DFT results

Compound & Space group & Theory & Result & measured \\
\hline
Fe2Te3S & Pm & PBEsol & density 7.827 g/cm³; mean distance to the nearest neighbour 2.395 Å; lattice constant a 5.011 Å; lattice constant b 3.731 Å; lattice constant c 5.981 Å; β of the conventional cell 92.46 ° & - \\
AlInGa2O6 & Cm & PBE & density 5.422 g/cm³; mean distance to the nearest neighbour 1.898 Å; lattice constant a 12.52 Å; lattice constant b 3.131 Å; lattice constant c 6.069 Å; β of the conventional cell 103.7 ° & - \\
GeSc2SeS3 & Imm2 & PBE & density 3.677 g/cm³; mean distance to the nearest neighbour 2.513 Å; lattice constant a 5.336 Å; lattice constant b 5.362 Å; lattice constant c 10.66 Å; mean distance from Se to its 4 nearest neighbours 2.683 Å & - \\
CuAu-ordered GaAs0.5P0.5 & P-4m2 & PBE & density 4.583 g/cm³; mean distance to the nearest neighbour 2.420 Å; mean distance from P to its 4 nearest neighbours 2.405 Å; mean distance from As to its 4 nearest neighbours 2.465 Å & - \\
TiSnF8 & Cmmm & PBE+D3(BJ) & density 4.012 g/cm³; mean distance to the nearest neighbour 1.892 Å; lattice constant a 5.691 Å; lattice constant b 8.124 Å; lattice constant c 5.705 Å; mean distance from Sn to its 6 nearest neighbours 2.019 Å & - \\
Ta3NbN4O4 & Cm & PBE & density 7.616 g/cm³; mean distance to the nearest neighbour 1.954 Å; lattice constant a 13.15 Å; lattice constant b 3.887 Å; lattice constant c 6.766 Å; β of the conventional cell 107.7 ° & - \\
SrAu5 & P6/mmm & PBE & density 13.57 g/cm³; mean distance to the nearest neighbour 2.924 Å; lattice constant a 5.693 Å; lattice constant c 4.677 Å; mean distance from Au to its 6 nearest neighbours 2.853 Å & a = 5.627, c = 4.616 Å (diffraction) \\
IrRuSe4 & P21/c & PBEsol & density 9.589 g/cm³; mean distance to the nearest neighbour 2.452 Å; lattice constant a 5.951 Å; lattice constant b 5.955 Å; lattice constant c 5.954 Å; β of the conventional cell 90.01 ° & - \\
ordered PbSe0.75S0.25 & Pm-3m & PBE & density 7.750 g/cm³; mean distance to the nearest neighbour 3.086 Å; lattice constant a 6.173 Å; mean distance from S to its 6 nearest neighbours 3.086 Å; mean distance from Se to its 6 nearest neighbours 3.086 Å & - \\
tetragonal CaTiO3 & I4/mcm & PBE & density 3.946 g/cm³; mean distance to the nearest neighbour 2.057 Å; lattice constant a 5.407 Å; lattice constant c 7.825 Å; mean distance from Ca to its 12 nearest neighbours 2.738 Å & a = 5.498, c = 7.783 Å (tetragonal, high-temperature phase, between 1498 and 1634 K); CaTiO3 (Pnma): density 3.98 g/cm³ (298 K) \\
Cd12S10TeSe & P1 & r2SCAN & density 4.905 g/cm³; mean distance to the nearest neighbour 2.562 Å; lattice constant a 8.061 Å; lattice constant b 8.445 Å; lattice constant c 10.88 Å; mean distance from Se to its 4 nearest neighbours 2.637 Å & - \\
ordered Ta0.5Nb0.5C & C2 & PBE & density 10.11 g/cm³; mean distance to the nearest neighbour 2.167 Å; lattice constant a 10.99 Å; lattice constant b 5.304 Å; lattice constant c 6.022 Å; β of the conventional cell 123.2 ° & - \\